crystal & space group & case & method & result & measured \\
\hline
Mo & Im-3m & -1.5% biaxial strain in the (111) plane & AM05 & mean atomic volume 15.1 Å³ per atom & unstrained Mo (Im-3m): volume = 15.57 Å³/atom (diffraction) \\
Ag₂HgSiS₄ & Pmn2₁ & -4.5% biaxial strain in (001), no Poisson relaxation & DFT (r2SCAN) & median optical transition energy 5.792 eV; E(ε) − E(0) 39.68 meV atom⁻¹; half-trace of the in-plane stress tensor (compression negative) -6.781 GPa & - \\